[HSEsol] tetragonal BaMgCu (space group P4/nmm): computed band-gap energy = 0.00 eV
[rigid-ion Morse (force field)] cubic Zn4SnGeO8 (space group F-43m): Hill shear modulus = 62.21 GPa, E_Hill = 165.3 GPa, C11 = 204.3 GPa, C12 = 138.3 GPa, C44 = 94.95 GPa, Hill-averaged Poisson ratio = 0.328
[DFT (r2SCAN)] cubic AuCaSb (space group F-43m): mean atomic volume = 25.8 Å3/atom [expt.: AuCaSb (P63/mmc): volume = 23.85 Å³/atom (diffraction)]
[DFT-PBEsol] hexagonal Zn3Ru (space group P63/mmc): C33 = 269.7 GPa, C44 = 41.02 GPa, Hill-averaged Poisson ratio = 0.340, longitudinal wave speed cL in a polycrystal = 4.991 km/s, isotropic aggregate VS = 2.458 km/s, Debye temperature (elastic) = 347.3 K
[PET-OMAD-S (machine-learned potential)] Sc7AlN8 (space group P4/mmm): C44 = 168.5 GPa, Hill-averaged Poisson ratio = 0.170, longitudinal wave speed cL in a polycrystal = 9.741 km/s, isotropic aggregate VS = 6.142 km/s, Debye temperature (elastic) = 909.4 K
[rigid-ion Morse (force field)] Li2BaTiO4 (space group I-42m) (remark: without LO-TO splitting): top zone-centre optical mode = 739 cm^-1
[HISS] orthorhombic In2Ga2AlAs5 (space group Imm2): computed band-gap energy = 1.35 eV
[optB86b-vdW] FeAgO4 (space group I-4) (remark: doubtful: it includes the strain energy of another functional's geometry): formation energy = -0.65 eV per atom
[DFT-PBEsol] hexagonal SrAuAs (space group P63/mmc): Hill shear modulus = 37.12 GPa, E_Hill = 93.40 GPa, C11 = 154.8 GPa, C12 = 64.70 GPa, C13 = 27.88 GPa, C33 = 77.98 GPa
[hybrid DFT (HSE06)] monoclinic LaCN2Cl (space group P21/m): computed band-gap energy = 4.70 eV
[HISS] L10 MnPd (remark: not the ground state): mean atomic volume = 15.8 Å3/atom [expt.: volume = 14.84 Å³/atom (diffraction)]
[M06-SX] In2HfN2 (space group R-3m): computed minimum direct band gap = 0.460 eV
[PET-OMAD-S (machine-learned potential)] TiTa2W3 (space group Cmm2) (remark: without LO-TO splitting): top zone-centre optical mode = 212 cm^-1
[DFT (r2SCAN)] hexagonal Ti4C2PS (space group P-6m2): ab-plane electron-phonon resistivity at room temperature = 22.43 μΩ·cm, phonon-induced electrical resistivity in the c direction at room temperature = 36.95 μΩ·cm, λe-ph = 0.309, mean free path of electrons at room temperature = 6.669 nm
[hybrid DFT (HSE06)] monoclinic K2GaAlO4 (space group P2/m): mean distance between the aluminum site and the 6 closest atoms = 1.973 Å
[hybrid DFT (HSE06)] HfTiZn2 (space group Fm-3m): density of states within about 0.2 eV of the Fermi energy = 0.271 states/eV per atom, average Fermi velocity = 3.522 10⁵ m/s